Simulation summary

| Compound | Space group | System | Functional | Remark | Result | observed |
|---|---|---|---|---|---|---|
| ordered W$_{0.5}$Mo$_{0.5}$S$_{0.75}$Se$_{1.25}$ | Cm | +1% biaxial strain parallel to (100) | PET-OMat-S+D3(BJ) (machine-learned potential) | - | strain-induced change in total energy 2.740 meV/atom; average in-plane stress (σ$_{xx}$ + σ$_{yy}$)/2 (tensile > 0) 2.257 GPa | - |
| ordered Ge$_{0.5}$Si$_{0.5}$O$_{2}$ | I4$_{1}$md | - | BLYP | - | calculated bandgap energy 3.37 eV | - |
| LaBiAl$_{2}$O$_{6}$ | I$\bar{4}$2m | under uniaxial strain of +1.5% in the [100] direction | PBEsol | - | atomic volume 10.8 A^3/atom | - |
| HfW$_{2}$VN$_{2}$ | P4mm | under an applied pressure of 4 GPa | PBE | - | electronic density of states near the Fermi level (within about 0.2 eV) 0.402 states/eV per atom | - |
| YScInN3 | Imm2 | - | optB88-vdW | - | formation energy from the elements -1.31 eV per atom | - |
| ordered Mg$_{0.5}$Zn$_{0.5}$O | Pmn2$_{1}$ | - | PBEsol | - | electron band mass 0.26 m_e | - |
| Fe7Pd | Cmmm | - | PET-OMat-S (machine-learned potential) | without LO-TO splitting | highest optical phonon frequency at Γ 291 cm-1 | - |
| GeAs$_{2}$S$_{2}$Te$_{2}$ | I$\bar{4}$m2 | at the lattice parameters of GeSb$_{2}$S$_{2}$Te$_{2}$ | PBE | doubtful | electronic density of states near the Fermi level (within about 0.2 eV) 0.386 states/eV per atom | - |
| Sc2CO | R-3m | -0.8% biaxial strain in the (0001) plane | MACE-MPA-0 (machine-learned potential) | - | strain-induced change in total energy 2.171 meV/atom; average in-plane stress (σ$_{xx}$ + σ$_{yy}$)/2 (tensile > 0) -3.600 GPa | - |
| ZnSnO3 | C2/m | - | LDA | - | atomic volume 11.9 A^3/atom | - |
| ZrGeSi$_{4}$N$_{8}$ | Pm | -3.6% biaxial strain parallel to (001) | PBE | doubtful | hole effective mass (harmonic mean over directions) 1.296 m_e | - |
| Pt$_{2}$ZnSn | F$\bar{4}$3m | under an applied pressure of 4 GPa | PBE | - | electronic density of states near the Fermi level (within about 0.2 eV) 0.478 states/eV per atom; average band velocity magnitude at E$_{F}$ 7.084 10⁵ m/s | - |
| ordered LiMg$_{0.5}$Cd$_{0.5}$ | P6$_{3}$/mmc | - | r2SCAN | - | electronic density of states near the Fermi level (within about 0.2 eV) 0.426 states/eV per atom | - |
| Mn$_{6}$GaO$_{8}$ | R$\bar{3}$m | - | PBE+U | - | atomic volume 14.7 A^3/atom | - |
| Hf$_{2}$ZrSnO$_{8}$ | I$\bar{4}$2m | - | PBE | - | electron band mass 0.84 m_e | - |
| CdZnTe2 | P3m1 | - | PET-MAD-S 1.6 (machine-learned potential) | - | minimum optical phonon frequency ω$_{min}$ at the Γ point (imaginary modes negative) 32.43 cm-1 | - |
| CsCu2Cl3 | Cmcm | - | WC | doubtful: it relaxed to a cell whose proportions differ from the given one's by over 8% | hole effective mass (harmonic mean over directions) 2.858 m_e | - |
| ordered Hg$_{0.375}$Zn$_{0.625}$S | P3m1 | +2% biaxial strain parallel to (0001) | AM05 | - | strain-induced change in total energy 5.635 meV/atom; average in-plane stress (σ$_{xx}$ + σ$_{yy}$)/2 (tensile > 0) 2.012 GPa | - |
| ordered Ba$_{0.5}$Sr$_{0.5}$RuO$_{3}$ | Imm2 | - | SevenNet-0 (machine-learned potential) | without LO-TO splitting | highest optical phonon frequency at Γ 518 cm-1 | - |
| ZrO2 | Ccce | on the lattice of TiO2 | r2SCAN | - | electron band mass 1.09 m_e | - |
| SrAuBi | P6$_{3}$/mmc | +1% biaxial strain parallel to (10$\bar{1}$0) | r2SCAN | - | atomic volume 30.5 A^3/atom | unstrained SrAuBi (P63/mmc): volume 28.80 Å³/atom (diffraction) |
| ordered PbS$_{0.5}$Se$_{0.25}$Te$_{0.25}$ | R3m | (0001)-plane biaxial strain: -3%, cell clamped out of plane | MACE-MPA-0 (machine-learned potential) | - | strain-induced change in total energy 17.64 meV/atom; average in-plane stress (σ$_{xx}$ + σ$_{yy}$)/2 (tensile > 0) -3.362 GPa | - |
| rock-salt HfN | Fm-3m | - | optB88-vdW | - | atomic volume 11.6 A^3/atom | volume 11.53 Å³/atom (diffraction) |
| ordered MgS$_{0.6}$Se$_{0.2}$Te$_{0.2}$ | R3m | - | PBE | - | atomic volume 26.4 A^3/atom | - |
| Sn$_{3}$MgO$_{4}$ | Amm2 | - | GW (G₀W₀@PBE) | - | calculated minimum direct band gap 2.765 eV | - |
| HfTa$_{3}$Se$_{8}$ | I$\bar{4}$2m | - | SCAN | doubtful: it includes the strain energy of another functional's geometry | formation energy from the elements -0.45 eV per atom | - |
| Cs2CrVF10 | Pmc21 | - | PBE+U | - | magnetic moment per atom 0.00 Bohr magnetons per atom | - |
| CuAlO$_{2}$ | I4mm | under an applied pressure of 8 GPa | r2SCAN+D3(BJ) | - | atomic volume 11.1 A^3/atom | CuAlO2 (R-3m) at ambient pressure: volume 10.04 Å³/atom (diffraction) |
| AuAg$_{2}$Sb | P$\bar{6}$m2 | - | MACE-MPA-0 (machine-learned potential) | - | shear modulus (VRH average) 9.77 GPa; isotropic Young's modulus in the Voigt–Reuss–Hill (VRH) scheme 28.01 GPa; elastic stiffness constant C$_{11}$ 75.38 GPa; elastic stiffness constant C$_{12}$ 63.16 GPa; elastic stiffness constant C$_{13}$ 63.93 GPa; elastic stiffness constant C$_{33}$ 112.6 GPa | - |
| SrHfO$_{3}$ | R3m | under an applied pressure of 5 GPa | RPBE | doubtful | atomic volume 14.3 A^3/atom | - |
| TlScS$_{2}$ | P6$_{3}$/mmc | +2% biaxial strain parallel to (0001) | LDA | - | atomic volume 22.1 A^3/atom | - |
| TiAg | Pm-3m | - | r2SCAN | - | formation energy from the elements 0.10 eV per atom | TiAg (P4/nmm): formation enthalpy -3.199 kJ/mol (powder, direct synthesis calorimetry) |